Calculated properties

Within revPBE, MgBNi3 (Pm-3m) is found to have an atomic volume of 11.8 Å³/atom. Within GGA-PBEsol, B20 CoSi (P213) (+1.6% biaxial strain in the (111) plane) is found to have an atomic volume of 10.8 Å³/atom. Within MACE-MPA-0 (machine-learned potential), V4ZnPbC2 (P-6m2) is found to have an atomic volume of 13.2 Å³/atom. Within DFT-LDA, Ti2S3O (Amm2) (+0.8% uniaxial strain along [010]) is found to have an atomic volume of 15.8 Å³/atom. Within GGA-PBEsol, MoFeCo3Cu3 (P-4m2) is found to have an atomic volume of 11.3 Å³/atom. Cd2STe (P3m1) (+1% biaxial strain in the (0001) plane) was studied in r²SCAN, where its atomic volume equals 30.4 Å³/atom. CaMgCl4 (C2/m) (+1% uniaxial strain along [010]) was studied in PBE+D3, where its atomic volume equals 25.4 Å³/atom. GeSi3C4 (P3m1) was studied in GGA-PBEsol, where its atomic volume equals 10.8 Å³/atom. Pb4SnSe4Te (R3m) was studied in rev-vdW-DF2, where its atomic volume equals 29.9 Å³/atom. Ag2PbGeS4 (Ama2) was studied in GGA-PBEsol, where its atomic volume equals 21.7 Å³/atom. GeZrTiO6 (P3m1) was studied in SevenNet-0 (machine-learned potential), where its atomic volume equals 10.1 Å³/atom. In experiments on LaCo2As2 (I4/mmm), the volume is 17.21 Å³/atom (298 K, diffraction). Within DFT-LDA, LaCo2As2 (I4/mmm) is found to have an atomic volume of 16.3 Å³/atom.